First-principles data

Compound  Space group  Case  Method  Remark  Result  observed
CaLaRu2Sn2  P4mm, No. 99  +1.5% (001) biaxial strain  HSE12s  -  lowest optical phonon frequency at Γ (imaginary shown as negative) 83.80 cm-1  -
Sr2CuO2Br  R-3m  -  DFT (r2SCAN)  -  volume per atom 22 Å³ per atom  volume = 22.21 Å³/atom (diffraction)
F2InO6Se2Tl  Pm, No. 6  -  hybrid DFT (HSE06)  -  hole effective mass (harmonic mean over directions) 1.427 m_0; highest zone-center phonon frequency of the computed cell 880.1 cm-1  -
HgMgSe2Te2Zn2  C2, No. 5  -  DFT (PBEsol)  -  bulk modulus K 49 GPa  -
Ir4Mg3Zr  P4/mmm, No. 123  -  DFT (r2SCAN)  -  volume per atom 15 Å³ per atom  -
PSrY2  R-3m, No. 166  fixed CaY2P cell  DFT (r2SCAN)  -  average nearest-neighbour interatomic distance 3.027 Å; average nearest-neighbor distance at the 12-coordinate Sr site 3.956 Å  -
Al3As5BGa  R3m, No. 160  -1.5% (0001) biaxial strain  DFT (r2SCAN)  -  volume per atom 21 Å³ per atom  -
BaMg2Sr  P4/mmm, No. 123  -  DFT (PBEsol)  -  isotropic aggregate V_P 3.375 km s⁻¹; aggregate shear-wave velocity V_S 1.953 km s⁻¹; Θ_D (elastic) 193.4 K  -
MgSn5  P-62m, No. 189  -  DFT (r2SCAN)  -  volume per atom 26 Å³ per atom  -
Cs2PdS2  Immm, No. 71  -  DD-r²SCANH  -  calculated bandgap energy 2.5 eV  -
Al3InSb4  P3m1, No. 156  +1% (11-20) biaxial strain  DFT (PBEsol)  -  energy relative to the unstrained structure 1.917 meV atom⁻¹; direction-averaged in-plane stress σ_ip (positive for tension) 1.004 GPa  -
Al2Ga2STe5  Cm, No. 8  -  r²SCAN+D3(BJ)  doubtful  CBM effective mass 0.29 m_0  -
K2Se  Pnma, No. 62  -  DD-r²SCANH+SOC  -  calculated bandgap energy 4.0 eV  -
orthorhombic Br3CsPb  -  uniaxial strain ε = -0.8% along [001]  DFT (r2SCAN)  -  lowest optical phonon frequency at Γ (imaginary shown as negative) 19.44 cm-1; average electronic part of the relative permittivity 3.645; directionally averaged long-wavelength refractive index 1.909  -
Ba3Au2Zn2As4  P-3m1  -1.5% uniaxial strain along [1-100]  DFT (PBEsol)  -  energy relative to the unstrained structure 1.499 meV atom⁻¹; uniaxial stress (+ tensile, − compressive) -1.371 GPa  -
HfSn3Se8  P-3m1  -  r²SCAN+rVV10  doubtful: it includes the strain energy of another functional's geometry  energy relative to the composition-weighted average of SnSe2 and HfSe2 in their P-3m1 forms 44.43 meV atom⁻¹  -
Ge2V  I4/mmm, No. 139  applied [001]–[110] shear of +3.6%  TASK  -  N(E) within ~0.2 eV of E_F 0.388 states/eV per atom; average band velocity magnitude at E_F 5.424 10⁵ m/s  -
AlIn2N3  Pm, No. 6  -  DFT (PBEsol)  -  formation energy -0.4 eV/atom  -
AlCsSe2  Ama2, No. 40  -  DFT (r2SCAN)  -  D_calc 3.401 g/cm^3; average nearest-neighbour interatomic distance 2.707 Å; lattice constant a 6.124 Å; cell parameter along the b axis 13.13 Å; c lattice constant 7.721 Å; average nearest-neighbor distance at the 2-coordinate Se site 2.395 Å  -
Ni5Zr  Cmmm, No. 65  under uniaxial strain of +1.6% in the [010] direction, other dimensions fixed  EAM (force field)  without LO-TO splitting  maximum zone-center phonon frequency (no LO-TO splitting) 307 cm-1  -
Co2FeTa2V  C2/m, No. 12  -  r²SCAN+rVV10  -  N(E) within ~0.2 eV of E_F 1.098 states/eV per atom  -
In3AlAsSb3  Pm  -  DFT (PBEsol)  -  lowest optical phonon frequency at Γ (imaginary shown as negative) 28.14 cm-1  -
PdSi2V2  Immm, No. 71  -  DFT (PBEsol)  -  N(E) within ~0.2 eV of E_F 0.694 states/eV per atom; Hill-averaged shear modulus G_H 76.20 GPa; isotropic Young's modulus in the Voigt–Reuss–Hill (VRH) scheme 202.1 GPa; ν (Hill average) 0.326; isotropic aggregate V_P 6.724 km s⁻¹; aggregate shear-wave velocity V_S 3.417 km s⁻¹  -
HgMg3Te4  P-43m, No. 215  uniaxial strain ε = -1.5% along [001]  PET-OMat-S (machine-learned potential)  -  volume per atom 35 Å³ per atom  -
YBO3  P21/m  on the lattice of LaBO3  BLYP  -  calculated direct gap E_g,dir 4.498 eV  -
Hf2Si6Ta  C222, No. 21  -  DFT (PBEsol)  -  N(E) within ~0.2 eV of E_F 0.265 states/eV per atom; Hill-averaged shear modulus G_H 129.4 GPa; isotropic Young's modulus in the Voigt–Reuss–Hill (VRH) scheme 307.3 GPa; ν (Hill average) 0.188; isotropic aggregate V_P 6.266 km s⁻¹; aggregate shear-wave velocity V_S 3.885 km s⁻¹  -
Ge2SiTi3W3  P-62m, No. 189  -  DFT (PBEsol)  -  bulk modulus K 200 GPa  -
GeSi2Sn3  Imm2, No. 44  -1.5% (001) biaxial strain  DFT (LDA)  -  lowest optical phonon frequency at Γ (imaginary shown as negative) 62.29 cm-1  -
Ba2O7P2  C2/m, No. 12  -  DFT (LDA)  -  average electronic part of the relative permittivity 2.799; directionally averaged long-wavelength refractive index 1.673  -
HMgPRa  P3m1, No. 156  -  DFT (PBEsol)  -  volume per atom 22 Å³ per atom  -
MgRuY2  P4/mmm, No. 123  -  revTPSS  -  formation energy -0.2 eV/atom  -
Na2RbSe4Ta  I-42m, No. 121  under 2 GPa pressure  optB88-vdW  -  volume per atom 29 Å³ per atom  -